## HfNbTi2O8 (space group Pm), +3.6% shear strain between [100] and [010]
revTPSS results
largest local magnetic moment (spin contribution): 0.300 Bohr magnetons

## RuTiBa<sub>2</sub>O<sub>6</sub> (space group P4/mmm), -1.5% biaxial strain in the (001) plane
WC results
remark: doubtful
largest local magnetic moment (spin contribution): 0.000 Bohr magnetons

## MnGeS<sub>2</sub> (space group C2/m), -1.5% biaxial strain in the (001) plane, other dimensions held
LDA (VWN)+U results
largest local magnetic moment (spin contribution): 4.430 Bohr magnetons

## Mn<sub>4</sub>ZrSi<sub>2</sub> (space group P4<sub>2</sub>/mnm)
DFT (PBE) results
largest local magnetic moment (spin contribution): 0.000 Bohr magnetons

## ZrMnCsF<sub>7</sub> (space group Cmcm)
PBE+U results
largest local magnetic moment (spin contribution): 4.700 Bohr magnetons

## Hg<sub>3</sub>RuEu<sub>10</sub> (space group P6<sub>3</sub>/mmc)
PBE+U results
largest local magnetic moment (spin contribution): 6.860 Bohr magnetons

## gaspéite (NiCO<sub>3</sub>)
TASK results
largest local magnetic moment (spin contribution): 1.738 Bohr magnetons
observed: ordered moment 1.9 μB (for Ni, at 4.5 K, by neutron diffraction, on a powder)

## Zr<sub>4</sub>Mn<sub>3</sub>CaO<sub>12</sub> (space group Im-3)
PBE+U results
largest local magnetic moment (spin contribution): 4.600 Bohr magnetons

## VNb (space group Pm-3m)
PBE+SOC results
remark: doubtful
largest local magnetic moment (spin contribution): 0.000 Bohr magnetons

## LiMnO2 (space group Fddd)
DFT-LDA results
largest local magnetic moment (spin contribution): 3.331 Bohr magnetons
observed: LiMnO2 (Pmmn): ordered moment 3.69 μB (for Mn, 11 K, neutron powder diffraction)

## MnRuSr<sub>3</sub>O<sub>7</sub> (space group I4mm)
PBE+U results
largest local magnetic moment (spin contribution): 3.470 Bohr magnetons

## Ga<sub>3</sub>PtCe (space group I-4m2)
WC results
largest local magnetic moment (spin contribution): 0.427 Bohr magnetons

## VLi<sub>2</sub>K<sub>3</sub>F<sub>9</sub> (space group Amm2)
r2SCAN meta-GGA results
largest local magnetic moment (spin contribution): 1.570 Bohr magnetons

## AlCrO<sub>2</sub>Cl<sub>2</sub> (space group Pmm2)
LDA+U results
largest local magnetic moment (spin contribution): 2.882 Bohr magnetons

## Cu2CoSnSe4 (space group C2), +1% biaxial strain in the (001) plane
DFT (PBE) results
largest local magnetic moment (spin contribution): 2.057 Bohr magnetons
strain energy: 1.390 meV atom⁻¹
average in-plane stress (tensile positive): 1.008 GPa

## skutterudite Co<sub>4</sub>LaSb<sub>12</sub>
DFT (PBE) results
largest local magnetic moment (spin contribution): 0.000 Bohr magnetons